Computed values

Task: estimate the DFT-r2SCAN result for neutral Ag on the Au site in AuAgTe4 (space group P2/c) (24-site supercell, all Δμ = 0 relative to the elemental phases) (remark: doubtful: it includes the strain energy of another functional's geometry).
Answer: formation energy E_f 0.43 eV

Q: What does DFT-PBEsol give for Zr4CN3 (space group C2/m)?
A: The N(E) within ~0.2 eV of EF is 0.292 states/eV per atom.

Q: What does DFT-PBEsol give for Fe substituting for Ni (next to 6 Co and 6 Ni) in IrCo2Ni (space group P3m1) (25% Fe)?
A: The lattice parameter a is 2.584 Å, the unit-cell edge length c is 16.14 Å, the average distance from the dopant site to its 12 nearest neighbors is 2.523 Å and the atomic volume change ΔΩ/Ω0 is 0.206 %.

Q: What does DFT-PBE give for the (100) surface of SiGe (space group Pmma) (4.0 Å film, hydrogen-capped)?
A: The electron affinity χ is 2.91 eV.

Q: What does DFT-PBEsol give for the (1 0 0) facet of beta-AlGaO3 (5.9 Å slab)?
A: The computed minimum direct band gap is 2.938 eV.
Experiment gives AlGaO3 (alloy, R-3c) a band gap of 6.45 eV (film, XPS energy-loss onset).

Q: What does WC give for HfPdAl (space group F-43m) (remark: doubtful)?
A: The N(E) within ~0.4 eV of EF is 1.124 states/eV per atom.

Task: estimate the DFT (LDA) result for Cl substituting for Se (next to 3 Mo) in TaMoS2Se2 (space group P3m1) (1 in 8).
Answer: N(E) within ~0.4 eV of EF 0.485 states/eV per atom

Q: What does PBE0@PBE give for a nanosheet of orthorhombic germanium monosulfide (1L)?
A: The ionization potential is 5.68 eV.
When GeS (orthorhombic (GeS-type, Pnma)) is measured, the ionisation energy is 5.7 eV (photoemission).

Q: What does DFT-r2SCAN give for the (1 0 0) facet of IrPtGe2 (space group Pmn21) (7.4 Å slab)?
A: The N(E) within ~0.2 eV of EF is 0.515 states/eV per atom.

Task: estimate the DFT (LDA) result for Mg3Cd4 (space group C2/m).
Answer: computed E_gap 0.00 eV

Task: estimate the DFT (LDA) result for the (1 0 0) facet of Cd2Zn3Se4Te (space group Imm2) (4.2 Å slab).
Answer: ionization potential 5.72 eV

Task: estimate the r²SCAN+rVV10 result for a C atom occupying a N lattice site (site 1 of 2) in beta-silicon nitride (substituted fraction x = 1/24).
Answer: ΔE_sub 3.66 eV

Q: What does DFT-PBEsol give for the (110) surface of ZrTiGe2Si2 (space group F222) (6.6 Å film) (remark: doubtful: it includes the strain energy of another functional's geometry)?
A: The γ_surf is 1.76 J m⁻².

Q: What does DFT-PBEsol give for the (11-20) surface of WMoN (space group R3m) (5.7 Å film)?
A: The N(E) within ~0.2 eV of EF is 0.689 states/eV per atom.

Task: estimate the DFT-PBE result for the (0 0 1) facet of CuS2 (copper disulfide) (space group Pa-3) (8.6 Å slab).
Answer: computed E_gap 0.00 eV
When bulk CuS2 (Pa-3) is measured, the band gap is 0 eV (a metal, no gap).

Task: estimate the optB88-vdW result for the (11-20) facet of ZnSiN2 (zinc silicon nitride) (space group P3m1) (9.1 Å slab).
Answer: electron affinity χ 4.32 eV

Q: What does RPBE give for Ba2GeSe2S2 (space group P21/m) (remark: doubtful: it includes the strain energy of another functional's geometry)?
A: The ΔEf is -1.33 eV per atom.

Q: What does DFT-PBEsol give for the (1 0 0) facet of PbFCl-type SrFBr (10.4 Å slab)?
A: The ionization potential is 5.82 eV.

Q: What does HSE06@PBE give for the (1 1 0) facet of CsYHgSe3 (space group Cmcm) (4.1 Å slab)?
A: The computed minimum direct band gap is 2.931 eV.
When bulk CsYHgSe3 (Cmcm) is measured, the band gap is 2.54 eV (single crystal, (001) face, single-crystal optical absorption).

Task: estimate the DFT-PBEsol result for HfZrCN (space group P21/m).
Answer: lattice parameter a 5.616 Å, lattice parameter b 3.240 Å, unit-cell edge length c 5.621 Å, ρ 10.19 g/cm^3, mean distance to the closest neighbouring atom 2.279 Å and ∠(a, c) of the conventional cell 109.5 deg

Q: What does DFT-r2SCAN give for LiZnPTeSe3 (space group P1)?
A: The directionally averaged hole effective mass (harmonic mean) is 0.674 m0.

Task: estimate the DFT-HSE06 result for a nanosheet of Ga2SeS (space group P3m1) (4 layers thick).
Answer: ionization potential 5.81 eV

Q: What does HSE03 give for a (100) film of ZrO2 (about 9 Å thick, with Hf for the outermost Zr)?
A: The computed E_gap is 4.24 eV.

Q: What does SevenNet-l3i5 (machine-learned potential) give for the (0 1 0) facet of IrCoSi2 (space group Pmc21) (12.4 Å slab)?
A: The γ_surf is 2.25 J m⁻².

Q: What does DFT-PBEsol give for the (1 0 0) facet of Pb6S3Se2Te (space group C2/m) (19.2 Å slab)?
A: The γ_surf is 0.43 J m⁻².

Task: estimate the DFT-PBE result for HgTe (space group F-43m).
Answer: mean atomic volume 37.4 Å^3/atom
Experimentally, it has a volume of 33.70 Å³/atom (diffraction).

Task: estimate the DFT-PBEsol result for spinel magnesium indium oxide (space group Fd-3m).
Answer: computed E_gap 1.71 eV

Task: estimate the r²SCAN+SOC result for a substitutional Au dopant in hcp ruthenium metal (2.78% Au doping).
Answer: N(E) within ~0.4 eV of EF 0.768 states/eV per atom

Q: What does PBE+rVV10L give for a nanosheet of 1T-hafnium diselenide (space group P-3m1) (2 layers thick)?
A: The computed minimum direct band gap is 1.405 eV.
As measured, bulk HfSe2 (1T, P-3m1) has a smallest direct gap of 2.02 eV (reflectivity).

Q: What does DFT (LDA) give for F substituting for O (site 1 of 4) in MgZn3O4 (space group P3m1) (1 in 16) (remark: doubtful: it includes the strain energy of another functional's geometry)?
A: The ΔE_sub is 0.33 eV.

Q: What does DFT-PBE give for a Li atom occupying an Au lattice site (next to 8 Cu and 4 Pd) in PdAu2Cu5 (space group P4/mmm) (substituted fraction x = 1/8)?
A: The lattice parameter a is 3.861 Å, the unit-cell edge length c is 7.403 Å, the average distance from the dopant site to its 12 nearest neighbors is 2.669 Å and the atomic volume change ΔΩ/Ω0 is -1.088 %.

Task: estimate the DFT-PBE result for a Ga atom occupying a Si lattice site (site 1 of 4) in Sn3Ge3Si4 (space group Imm2) (25% Ga doping).
Answer: lattice parameter a 4.190 Å, lattice parameter b 4.098 Å, unit-cell edge length c 30.50 Å, average distance from the dopant site to its 4 nearest neighbors 2.605 Å and atomic volume change ΔΩ/Ω0 1.553 %